Computed values

[PET-MAD-S 1.6 (machine-learned potential)] CaYZn₂Ga₂ [P3̄m1, #164], +2% biaxial strain in the (0001) plane: total energy per atom referenced to zero strain = 7.153 meV atom⁻¹, average in-plane stress (σxx + σyy)/2 (tensile > 0) = 2.715 GPa
[LDA] Rb₅RhTeO₂ [P4/mmm, #123]: ΔHf = -1.06 eV per atom
[LDA] Li₄FeP₂ [Immm, #71]: net spin moment = 0.36 μB per atom
[r²SCAN+D3(BJ)] CBrF₃ (bromotrifluoromethane) [Cmc2₁, #36]: cell volume per atom = 16.9 Å^3/atom [observed: CBrF3 (P21/c): volume = 17.63 Å³/atom (2 K, diffraction)]
[PBEsol] AuZn2Pb [P4/mmm]: mean density of states in a window of roughly ±0.2 eV centred on EF = 0.365 states/eV per atom, ⟨vF⟩ = 10.38 10⁵ m/s, single-crystal elastic constant C11 = 83.88 GPa, single-crystal elastic constant C12 = 73.92 GPa, single-crystal elastic constant C13 = 64.46 GPa, single-crystal elastic constant C33 = 76.62 GPa
[r2SCAN] Mg₂Au₃Ag₄ [C2/m, #12], at 5 GPa: maximum first-shell Au–neighbour separation r_max = 2.941 angstrom, relative change in volume ΔV/V0 = -4.118 %
[r2SCAN] RuNiCu₅Al [Pmm2, #25]: maximum first-shell Al–neighbour separation r_max = 2.611 angstrom
[BEEF-vdW] B-tantalum pentoxide, -2% biaxial strain in the (100) plane: hole effective mass (harmonic mean over directions) = 4.068 m₀
[PBEsol] WNb₂MoAs₄ [Pmm2, #25]: cell volume per atom = 16.5 Å^3/atom
[r2SCAN] BeZn₃TeS₃ [Ima2, #46]: strong-absorption edge at α = 10 × 10⁴ cm⁻¹ = 3.706 eV, R(589 nm) = 20.38 %, index of refraction at 589 nm = 2.646, 589 nm extinction coefficient = 0.017, index of refraction at 193 nm = 2.415, 193 nm extinction coefficient = 2.421
[r2SCAN] Nb3CoNi2Si3 [P3m1]: crystallographic density Dx = 6.654 g/cm³, mean distance to the closest neighbouring atom = 2.370 angstrom, lattice parameter a = 3.818 angstrom, unit-cell edge length c = 10.66 angstrom, mean bond length between the Nb site and its 10 nearest neighbours = 2.784 angstrom
[r²SCAN+rVV10] GaBr2 [Cm]: cell volume per atom = 32.4 Å^3/atom
[MACE-MPA-0 (machine-learned potential)] PtAg₃ [Pm3̄m, #221]: cell volume per atom = 17.2 Å^3/atom
[r²SCAN+D3(BJ)] C₃₂H₃₄N₂O₂S₂ [P1̄, #2], at 4.5 GPa (remark: doubtful: two programs disagree under rVV10): hole effective mass (harmonic mean over directions) = 4.934 m₀
[PBEsol] Mn₂FeAs [F4̄3m, #216], -1% uniaxial strain along [111]: lattice parameter a = 5.628 angstrom, crystallographic density Dx = 8.965 g/cm³, mean distance to the closest neighbouring atom = 2.413 angstrom, smallest first-neighbour distance of arsenic = 2.410 angstrom, maximum first-shell As–neighbour separation r_max = 2.446 angstrom, average transverse strain = 0.278 %
[LDA] Ca3SeTe2 [P-3m1]: Debye temperature from elastic constants = 289.6 K
[r2SCAN] stannite-type CuMn₂InSe₄ [I4̄2m, #121]: ΔHf = -0.76 eV per atom
[PBEsol] K₄InBrCl₄ [Cm, #8]: cell volume per atom = 31.2 Å^3/atom
[LDA] Nb₆CoPt [Pm3̄, #200]: net spin moment = 0.04 μB per atom
[LDA] Pb3F4Br2 [P-3m1] (remark: without LO-TO splitting): highest Γ-point phonon frequency = 323 1/cm
[LDA (VWN)] Ag6CdGa [P4/mmm]: mean density of states in a window of roughly ±0.2 eV centred on EF = 0.322 states/eV per atom
[HSE06+D3(BJ)] CuOI [Pna2₁, #33] (remark: doubtful: the gap is so narrow that the bands may be inverted): conduction-band effective mass = 1.24 m₀
[MACE-MPA-0 (machine-learned potential)] MgCdZn2O4 [R3m]: lowest zone-center optical phonon frequency (negative if imaginary) = 50.30 1/cm
[optB88-vdW] Pt7LiCu4 [Pmm2]: mean density of states in a window of roughly ±0.4 eV centred on EF = 0.691 states/eV per atom
[MACE-MPA-0+D3(BJ) (machine-learned potential)] La₃Y₂GaO₉ [P3m1, #156] (remark: without LO-TO splitting): highest Γ-point phonon frequency = 541 1/cm
[HSE06] MoPd₃Si₅ [P3m1, #156]: mean density of states in a window of roughly ±0.2 eV centred on EF = 0.347 states/eV per atom
[r2SCAN] Ba4Sr3MgSn4 [Pm]: hole effective mass (harmonic mean over directions) = 1.104 m₀
[SevenNet-0 (machine-learned potential)] MgCd₃ZnS₃Se₂ [Cm, #8], Cm order with 37% unlike pairs: cell volume per atom = 25.7 Å^3/atom
[r2SCAN] PbGeAs₂ [I4̄2d, #122]: lattice parameter a = 6.997 angstrom, unit-cell edge length c = 8.677 angstrom, crystallographic density Dx = 6.718 g/cm³, mean distance to the closest neighbouring atom = 2.577 angstrom, smallest first-neighbour distance of germanium = 2.430 angstrom, maximum first-shell Ge–neighbour separation r_max = 2.430 angstrom
[r²SCAN+rVV10] NbCu7 [Fm-3m]: ΔHf = 0.24 eV per atom
[MACE-MPA-0+D3(BJ) (machine-learned potential)] dehydroxylated pyrophyllite (Al₂Si₄O₁₁) [P1̄, #2]: ΔHf = -3.03 eV per atom
[r2SCAN] PtAs [P63/mmc]: ΔHf = -0.27 eV per atom